According to HSE06, Ba₂FePbS₆ (space group P4/mmm, #123) has an electronic density of states near the Fermi level (within about 0.2 eV) of 0.237 states/eV per atom, a degree of spin polarisation around EF of 6.10 % and a maximum local spin moment of 3.578 μB.
According to rVV10, C₆H₁₈N₈O₆S₂ (space group P-1, #2) (under biaxial strain of -2.4% in the (001) plane) has a cell volume per atom of 8.8 Å³/atom. In the lab, unstrained C6H18N8O6S2 (P-1) shows a volume of 9.19 Å³/atom (100 K, diffraction).
According to PET-OMat-S (machine-learned potential), Fe8GaGe2 (space group Immm) (remark: doubtful: it relaxed to a cell whose proportions differ from the given one's by over 8%) has a cell volume per atom of 12.7 Å³/atom.
At the r2SCAN level, TiCr₅Tl₂ (space group P-4m2, #115) shows a density ρ of 10.12 g/cm3, a lattice parameter c of 4.686 angstrom and a ⟨d⟩ from the Tl site to its 12 NNs of 2.748 angstrom.
According to PET-OMat-S (machine-learned potential), MgZn3STe3 (space group Amm2) (+2% uniaxial strain along [100]) has an E_strain of 1.747 meV per atom and a uniaxial stress (+ tensile, − compressive) of 0.972 GPa.
At the r2SCAN level, InSb (under biaxial strain of +1.6% in the (110) plane) shows a calculated energy band gap of 0.00 eV. In the lab, unstrained InSb (zincblende, F-43m) shows a band gap of 0.17 eV (300 K).
At the HSE06 level, IrSb₃Se₃S₅ (space group Cm, #8) shows a calculated energy band gap of 0.00 eV.
According to HSE06+D3, In₂GaSe₂S (space group P3m1, #156) (under an applied pressure of 0.5 GPa) has a calculated smallest valence-to-conduction band gap at the same k-point of 1.419 eV and a hole effective mass mh* harmonically averaged over directions of 0.329 mₑ.
At the r2SCAN level, BaSrCdP₂ (space group Cmc2₁, #36) shows a density ρ of 4.614 g/cm3, an average distance from each atom to its closest neighbor of 2.853 angstrom, an a of 4.432 angstrom, a unit-cell edge length b of 17.26 angstrom, a lattice parameter c of 7.517 angstrom and a ⟨d⟩ from the Cd site to its 4 NNs of 2.719 angstrom.
According to PET-OMat-S (machine-learned potential), SrAuIn (space group Pnma, #62) has a cell volume per atom of 27.0 Å³/atom.
At the PBEsol level, MnCu₁₄Sn (space group P4/mmm, #123) shows a cell volume per atom of 12.1 Å³/atom.
According to MACE-MPA-0 (machine-learned potential), Mg₂TeSe₅ (space group C2/c, #15) has a shear modulus (VRH average) of 11.20 GPa, a VRH-averaged elastic modulus E of 30.07 GPa, a Poisson's ratio νH in the Hill approximation of 0.342, a polycrystalline P-wave velocity of 3.224 km/s, a shear sound speed (polycrystalline) of 1.581 km/s and a θD^el of 177.4 K.